## C₁₄H₈S₆ in P2₁/c, pressure: 2 GPa
PET-OMat-S+D3(BJ) (machine-learned potential) results
remark: without LO-TO splitting
highest zone-center phonon frequency: 3212 cm⁻¹

## UNa₄O₅ in I4/m
SOGGA11 results
volume: 15 Å³ per atom

## NiAs-type MgTe in P6₃/mmc, uniaxial strain ∥ [112̄0]: -1%
HSE06 results
calculated smallest direct gap: 2.825 eV
hole mass (harmonic mean over directions): 0.315 m_e
energy relative to the unstrained cell: 0.504 meV/atom
uniaxial stress, positive in tension: -0.647 GPa
lab value: unstrained MgTe (F-43m): band gap 3.5 eV (quoted in the Experimental column of Table 1)

## Hg₃MnS₂Te₂ in R3̄m
PET-OMat-S (machine-learned potential) results
volume: 24 Å³ per atom

## Rb₂FrSbTe₄ in I4̄2m
DSH results
calculated band gap: 2.1 eV

## Zn2P2O7 in P21/c
HSE06 results
calculated band gap: 5.9 eV

## InCr₆P in Pm3̄
HSE06 results
bulk modulus: 186 GPa

## ZrSeTe in C2/m, uniaxial strain ∥ [010]: -0.8%
SOGGA results
density of states within about 0.2 eV of the Fermi level: 0.173 states/eV per atom

## HgCd₄O₅ in I4/m
r²SCAN results
density of states within about 0.2 eV of the Fermi level: 0.134 states/eV per atom

## C₁₁H₈BrN₃O in P1̄, pressure: 3 GPa
HSE06+D3 results
calculated band gap: 3.0 eV

## Sr₂Cs₄Cl₄IBr₃ in Amm2
rSCAN results
mean electron effective mass: 0.39 electron masses

## PdAuPt₄Co₂ in P4mm
HSE06 results
density of states within about 0.2 eV of the Fermi level: 0.441 states/eV per atom
spin polarisation near the Fermi level: -16.93 %
largest spin moment on one atom: 2.416 μB